Q: What does PBEsol give for Sb substituting for Ge (SbGe) in trigonal Al4Y3Ge2 [P31m, No. 157] (substituted fraction x = 1/6)?
A: The density of states N(E) averaged over approximately EF ± 0.4 eV is 0.408 states/eV per atom.

Q: What does PBEsol give for Si substituting for Ge (SiGe) in tetragonal GeS2 [I-42d, No. 122] (substituted fraction x = 1/16)?
A: The ΔE_sub is -1.0 eV.

Q: What does MACE-MPA-0 (machine-learned potential) give for rhombohedral Al3Ag3Co [R3m, No. 160]?
A: The atomic volume is 16 Å3/atom.

Q: What does r2SCAN give for Hg substituting for Al (HgAl) (3-fold site) in hexagonal SnAl5Sr5 [P-6m2, No. 187] (substituted fraction x = 1/20) (remark: doubtful)?
A: The ΔE_sub is -0.4 eV.

Task: estimate the rVV10 result for a 2D slab of orthorhombic VSe2 [Cmce, No. 64] (1L).
Answer: ionisation energy 5.7 eV

Task: estimate the r2SCAN+rVV10 result for SnGe3Te4 [Amm2].
Answer: density of states N(E) averaged over approximately EF ± 0.4 eV 0.247 states/eV per atom

Task: estimate the PBEsol result for Sb substituting for Te (SbTe) in orthorhombic FrTe [Pbam, No. 55] (substituted fraction x = 1/16) (remark: doubtful).
Answer: calculated largest energy gap near the Fermi level 0.402 eV

Task: estimate the rMGGAC result for orthorhombic Al3In4As7 [Imm2, No. 44].
Answer: calculated largest energy gap near the Fermi level 1.710 eV and calculated occupied-unoccupied gap 1.710 eV

Q: What does r2SCAN give for the neutral Pd self-interstitial (Pd_i) in monoclinic Pd9SrBa2 [C2/m, No. 12] (supercell size: 36 atoms)?
A: The maximum atomic displacement in the host lattice is 0.976 Å.

Task: estimate the MACE-MPA-0 (machine-learned potential) result for a (11-20)-oriented trigonal Sc2YS3 surface [P-3m1, No. 164] (5.6 Å slab).
Answer: surface energy 0.9 J/m²

Task: estimate the r2SCAN result for Hg substituting for Cd (HgCd) (next to 3 S and 1 Se) in rhombohedral Cd6S4SeTe [R3, No. 146] (substituted fraction x = 1/12).
Answer: ΔE_sub 1.2 eV

Task: estimate the MS2 result for a (11-20)-oriented rhombohedral InScSe2 surface [R-3m, No. 166] (3.9 Å slab) (remark: doubtful: it includes the strain energy of another functional's geometry).
Answer: surface energy 0.4 J/m²

Q: What does HSE06 give for Sb substituting for S in CdHg2ZnS4 [I-42m] (1 in 16)?
A: The calculated occupied-unoccupied gap is 0.000 eV and the largest atomic spin magnetic moment is 0.382 μB.

Q: What does HSE06 give for Br substituting for O (BrO) (next to 4 Y) in cubic Mo2Y2O7 [Fd-3m, No. 227] (substituted fraction x = 1/28)?
A: The total spin moment ms of the cell is 17 μB and the largest atomic spin magnetic moment is 1.529 μB.

Task: estimate the HSE06 result for PdAl2 [Fm-3m].
Answer: calculated energy gap 0.0 eV

Task: estimate the r2SCAN result for NaAuC2 [P4/mmm].
Answer: atomic volume 18 Å3/atom

Q: What does PET-MAD-S 1.6 (machine-learned potential) give for monoclinic In2AuAg3Ba3 [Cm, No. 8]?
A: The speed of sound (shear waves, polycrystal) is 1.437 km/s and the Debye temperature from elastic constants is 154.2 K.

Q: What does HISS+SOC give for a (010)-oriented orthorhombic BiIn surface [Pmmn, No. 59] (16.9 Å slab)?
A: The calculated energy gap is 0.0 eV.

Task: estimate the r2SCAN result for Bi substituting for Te in Cd3ZnSe2Te2 [Amm2] (1 in 8).
Answer: lattice parameter along the a axis 4.380 Å, b-axis length 8.772 Å, unit-cell parameter c 12.66 Å, average distance from the dopant site to its 4 nearest neighbors 2.804 Å and per-atom volume change ΔV/V0 0.414 %

Q: What does HSE06 give for a (001)-oriented tetragonal PbCs2Cl2Br2 surface [I4/mmm, No. 139] (8.9 Å slab)?
A: The calculated energy gap is 3.3 eV.

Task: estimate the PBEsol result for monoclinic Ga2Ag7Au2 [C2/m, No. 12].
Answer: K0 116 GPa

Q: What does HSE12+SOC give for a (100)-oriented surface of barite (BaSO4) (13.3 Å slab)?
A: The calculated minimum direct band gap is 6.184 eV.

Task: estimate the PBEsol result for monoclinic NdO2 [C2/m, No. 12].
Answer: largest atomic spin magnetic moment 2.818 μB

Task: estimate the HISS result for SrLaAgSeTe2 [Cmcm].
Answer: calculated largest energy gap near the Fermi level 1.859 eV and calculated occupied-unoccupied gap 1.859 eV

Q: What does HSEsol give for a 2D slab of rhombohedral Bi3Te4 [R-3m, No. 166] (thickness of 2 layers) (remark: doubtful)?
A: The density of states N(E) averaged over approximately EF ± 0.2 eV is 0.370 states/eV per atom.

Task: estimate the PET-MAD-S 1.6 (machine-learned potential) result for a neutral vacancy on the Pd sublattice (VPd) in cubic InPdRhY [F-43m, No. 216] (vs. pure elements, 32 atoms/cell).
Answer: defect formation energy 1.1 eV

Task: estimate the SevenNet-l3i5 (machine-learned potential) result for a neutral F interstitial in SrRhF6 [R-3m] (24-atom cell, from the pure elements).
Answer: defect formation energy 0.6 eV

Task: estimate the r2SCAN result for a neutral vacancy on the Al sublattice (VAl) in tetragonal Al2AuZr [P4/mmm, No. 123] (supercell size: 32 atoms).
Answer: mean outward NN displacement Δr around the defect -0.027 Å and maximum atomic displacement in the host lattice 0.079 Å

In the lab, PbSe0.5Te0.5 (alloy, Fm-3m) shows a band gap of 0.3 eV (300 K, optical gap).
Q: What does WC give for tetragonal Pb2SeTe [P4/nmm, No. 129]?
A: The calculated largest energy gap near the Fermi level is 0.378 eV and the calculated occupied-unoccupied gap is 0.378 eV.

Task: estimate the PBEsol result for MoN [P63/mmc].
Answer: lattice parameter along the a axis 2.832 Å and unit-cell parameter c 11.30 Å

Task: estimate the HSE06 result for a (11-20)-oriented trigonal In3PSb2 surface [P-3m1, No. 164] (8.0 Å slab).
Answer: calculated energy gap 0.0 eV

Q: What does PET-OMat-S (machine-learned potential) give for cubic NiRuSc2 [Fm-3m, No. 225]?
A: The isotropic aggregate VP is 5.473 km/s, the speed of sound (shear waves, polycrystal) is 2.836 km/s and the Debye temperature from elastic constants is 373.4 K.